Computed values

[DFT (PBEsol)] FeSi-type MnSi, (001) surface, 6.8 Å thick: density of states within about 0.2 eV of the Fermi energy = 0.619 states/eV per atom, spin polarization P close to the Fermi level = -33.68 %, maximum local spin moment = 2.768 μ_B
[HSE06 hybrid DFT] ordered Hf₀.₅Zr₀.₅O₂ (space group P2₁/m, #11), (010) surface, 5.4 Å thick (remark: doubtful: the cell's symmetry or starting geometry may have kept it from a lower structure): calculated smallest valence-to-conduction band gap at the same k-point = 4.365 eV
[DFT (PBEsol)] HfTaCN (space group P1, #1), Zr-for-Hf substitution (site 2 of 3), 1 of 6 replaced: a-axis length = 3.102 Å, b lattice parameter = 5.398 Å, unit-cell edge length c = 8.215 Å, mean dopant-site bond length (CN = 6) = 2.278 Å, per-atom volume change ΔV/V_0 = 0.290 %
[DFT (PBEsol)] Si₅C (space group I4̄m2, #119), N-for-C substitution, 1 of 5 replaced: substitutional energy = -0.65 eV
[DFT (PBEsol)] Al2TaNbN4O2 (space group P1): a-axis length = 5.409 Å, b lattice parameter = 5.798 Å, unit-cell edge length c = 5.806 Å
[r2SCANh] ordered NaTa₀.₅Nb₀.₅O₃ (space group R3, #146): calculated band gap = 5.52 eV
[rev-vdW-DF2] Mo4S3Se5 (space group P3m1), P substituting for Se (site 5 of 5), 6.67% P: calculated largest E_g near the Fermi energy = 0.515 eV, calculated E_gap (HOMO-LUMO) = 0.000 eV
[PBE0@PBE] AlPN₂ (space group C2/m, #12), 2D sheet, 2-layer: calculated smallest valence-to-conduction band gap at the same k-point = 3.682 eV
[PBEsol+D3(BJ)] In3Se2S, sheet (remark: doubtful): electron affinity (EA) = 4.48 eV
[DFT (PBEsol)] Ti₂NCl (space group P3̄m1, #164): density of states within about 0.2 eV of the Fermi energy = 0.706 states/eV per atom, mean magnitude of the group velocity on the Fermi surface = 1.974 10⁵ m/s, G_Hill = 72.61 GPa, polycrystalline Young's modulus (Hill) = 185.3 GPa, elastic tensor component C11 = 280.4 GPa, elastic tensor component C12 = 41.58 GPa
[AM05] HfSn₂S₆, 2D sheet: hole effective mass (harmonic mean over directions) = 0.378 m0
[r2SCAN+D3(BJ)] Ca2N (space group R-3m), (11-20) surface, 8.9 Å film (remark: doubtful: it includes the strain energy of another functional's geometry): surface energy = 1.06 J m-2
[MACE-MPA-0 (machine-learned potential)] B₄Ge (space group Cm, #8): Debye temperature (elastic) = 696.7 K
[DFT (PBEsol)] ordered Na₀.₂₅Li₀.₇₅Cl (space group Pm3̄m, #221): isotropic aggregate V_S = 3.090 km/s, Debye temperature (elastic) = 389.8 K
[DFT (PBEsol)] ordered Sb₂S₁.₅Te₁.₅, Br-for-S substitution (5-fold site) in a sheet, 1 of 6 replaced (remark: doubtful): net spin magnetization integrated over the cell = 0.295 μ_B, maximum local spin moment = 0.017 μ_B
[rigid-ion Morse (force field)] TiSnSi₂O₈ (space group P3m1, #156) (remark: doubtful: the cell and its end members may not have kept one structure): alloy formation enthalpy from the P3m1 parent compounds TiSi₃O₈ and TiSn₃O₈ = 2.716 meV/atom
[DFT-LDA] ordered Mg₀.₅Zn₀.₅O (space group P3m1, #156), (112̄0) surface, 8.2 Å thick: calculated band gap = 1.93 eV [observed: Mg0.5Zn0.5O (alloy, P63mc): band gap 4.5 eV (film)]
[r2SCAN meta-GGA] Pd₃Ga₇ (space group Im3̄m, #229), neutral Ga vacancy (4-fold site), Ga-rich case, periodic cell with 40 atoms (remark: doubtful): formation energy = 1.30 eV
[DFT (PBEsol)] NiZnSn₂ (space group P3̄m1, #164), (101̄0) surface, 3.6 Å thick: mean NN distance = 2.516 Å, separation of the film's two opposite outermost atomic planes = 1.907 Å, shortest interatomic distance = 2.489 Å
[DFT (PBE)] RuNiGe2 (space group P21/m), (001) surface, 18.9 Å film: work function φ = 4.46 eV
[DFT (PBE)] Zr₂TiSe₆, 2D sheet: electron affinity (EA) = 5.26 eV
[DFT (PBE)] MoN (space group P6₃/mmc, #194): a-axis length = 2.859 Å, unit-cell edge length c = 11.40 Å
[SevenNet-0 (machine-learned potential)] NaAgPdH4 (space group I-4m2): formation energy per atom = -0.10 eV atom⁻¹
[HSE06@PBE] ordered Ge₀.₅Si₀.₅O₂ (space group Cmmm, #65), N-for-O substitution (next to 1 Ge and 2 Si), 12.5% N doping, +1% biaxial strain in the (001) plane ({001} in the parent tetragonal cell): calculated E_gap (HOMO-LUMO) = 2.423 eV, net spin magnetization integrated over the cell = 1 μ_B, maximum local spin moment = 0.308 μ_B